Simulation summary

r2SCAN+rVV10 predicts that B2NP (space group P-6m2) (at 1.5 GPa) has a calculated energy gap of 0.56 eV.
PW91 predicts that InAlN2 (space group P3m1) (under 6 GPa) has a calculated energy gap of 1.02 eV. Experiment gives Al0.5In0.5N (alloy, wurtzite, P63mc) an optical gap of 2.56 eV (film, sputtered on sapphire, degenerate n-type 10^20-10^21 cm-3, Burstein-Moss shifted).
HSE06 predicts that CrPtTe4 (space group P2/m) (under 8 GPa) has a calculated energy gap of 0.00 eV.
HSE06@PBE gives Ru4Ge3Si (space group R3) (-1% (0001) biaxial strain) (remark: doubtful: the k-points may have missed a band edge, or a crossing of bands) a calculated energy gap of 0.25 eV.
MS2 predicts that rhombohedral tungsten disulphide has a calculated energy gap of 1.03 eV. In experiments on it, the optical gap is 2.07 eV (3R).
LDA predicts that Cd3HgTe4 (space group Cm) has a calculated energy gap of 0.21 eV. When Cd0.75Hg0.25Te (alloy, F-43m) is measured, the optical gap is 1.03 eV (film, electrodeposited, annealed at 300 C, optical absorption).
GW (G0W0@LDA) predicts that WMoS4 (space group P-6m2) has a calculated energy gap of 1.28 eV. Experimentally, WMoS4 (alloy, P63/mmc) has a band gap of 1.4 eV (photoluminescence at ambient conditions).
WC gives InCuAl2O4 (space group P-6m2) a calculated energy gap of 0.00 eV.
PBE gives MnFeCo (space group I4mm) (+2% [100] uniaxial strain, lateral dimensions fixed) a calculated energy gap of 0.00 eV.
r2SCAN gives PbSrTa2O6 (space group P4/mmm) a calculated energy gap of 0.00 eV.
r2SCAN+rVV10 gives Sc2InAl2N5 (space group Immm) (at 3 GPa) a calculated energy gap of 1.81 eV.
PBEsol gives K2HI (space group P4/mmm) (under 1 GPa) a calculated energy gap of 2.37 eV.